ordered ZnSe0.5Te0.5 [P3m1, No. 156] by r2SCAN+rVV10 (remark: without LO-TO splitting) → highest zone-center phonon frequency 214 cm⁻¹
CoPtGeSi [Pmm2, No. 25] by PET-OMat-S (machine-learned potential) (remark: without LO-TO splitting) → highest zone-center phonon frequency 370 cm⁻¹
TiPBr [P-6m2, No. 187], +1.5% (0001) biaxial strain by vdW-DF2 (remark: without LO-TO splitting) → highest zone-center phonon frequency 401 cm⁻¹
In2Hf2O7 [C2/m] by DFT (PBEsol) (remark: without LO-TO splitting) → highest zone-center phonon frequency 910 cm⁻¹
BaAl4 [I4/mmm, No. 139], under biaxial strain of +4.5% in the (001) plane, other dimensions fixed by DFT-LDA (remark: without LO-TO splitting) → highest zone-center phonon frequency 290 cm⁻¹
GeSe, sheet, +3% biaxial strain in its plane by DFT (PBE) (remark: without LO-TO splitting) → highest zone-center phonon frequency 238 cm⁻¹
ordered SnS1.5Se0.5 [P3m1, No. 156], at 2 GPa by PBE+D3(BJ) (remark: without LO-TO splitting) → highest zone-center phonon frequency 341 cm⁻¹
R8 elemental silicon [R-3, No. 148], -0.5% uniaxial strain parallel to [0001] by SCC-DFTB (tight binding) (remark: without LO-TO splitting) → highest zone-center phonon frequency 485 cm⁻¹ [lab value: unstrained Si (Fd-3m): highest zone-centre phonon = 521 cm⁻¹ (at room temperature, by Raman spectroscopy)]